First-principles data

Task: estimate the hybrid DFT (HSE06) result for Bi$_{2}$CrAlO$_{6}$ (R3, #146).
Answer: largest single-site spin moment (m$_{max}$) 2.569 Bohr magnetons

Q: What does DFT (r2SCAN) give for SnPbSi$_{6}$ (P-42m, #111)?
A: The V/N is 23.8 Å3/atom.

Q: What does DFT (r2SCAN) give for Na$_{3}$OI (Pm-3m, #221)?
A: The mean phonon thermal conductivity κ$_{ph}$ at a temperature of 300 K is 2.345 W/m-K and the mean phonon thermal conductivity κ$_{ph}$ at 300 K, excluding phonon-isotope scattering is 2.345 W/m-K.

Task: estimate the DFT (PBEsol) result for Co4NiAu (P4/mmm).
Answer: V/N 11.6 Å3/atom

Q: What does PET-OMAD-S (machine-learned potential) give for CuAu-type CuInTe$_{2}$?
A: The mean phonon thermal conductivity κ$_{ph}$ at a temperature of 300 K is 7.715 W/m-K, the phonon thermal conductivity perpendicular to the c-axis at 300 K is 7.992 W/m-K, the lattice thermal conductivity in the c direction at 300 K is 7.162 W/m-K and the mean phonon thermal conductivity κ$_{ph}$ at 300 K, excluding phonon-isotope scattering is 7.826 W/m-K.
Measurements on CuInTe2 (chalcopyrite, I-42d) find a thermal conductivity of 4.9 W/(m K) (300 K).

Task: estimate the DFT (r2SCAN) result for YGaO$_{3}$ (R-3c, #167) (remark: without LO-TO splitting).
Answer: top zone-centre optical mode 730 cm^-1

Q: What does HSE06+D3(BJ) give for ZrTiTe4 (P2/m) (+1.8% shear strain between [010] and [100])?
A: The calculated energy gap is 0.00 eV.

Q: What does hybrid DFT (HSE06) give for MgZrAuZn (F-43m, #216)?
A: The bulk elastic modulus is 106 GPa.

Q: What does DFT (PBEsol) give for RbTaSe2 (P-6m2)?
A: The V/N is 23.0 Å3/atom.

Q: What does rSCAN give for rock-salt NaBr (Fm-3m) (+1% uniaxial strain along [110])?
A: The electron band mass is 0.32 m₀.

Q: What does DFT (r2SCAN) give for CaPdGa2Si (I4mm)?
A: The ΔH$_{f}$ is -0.62 eV atom⁻¹.

Q: What does DFT (PBEsol) give for CoSn$_{2}$ (I4/mcm, #140) (uniaxial strain ∥ [110]: -3%)?
A: The V/N is 17.5 Å3/atom.
Experiment gives unstrained CoSn2 (I4/mcm) a volume of 18.42 Å³/atom (diffraction).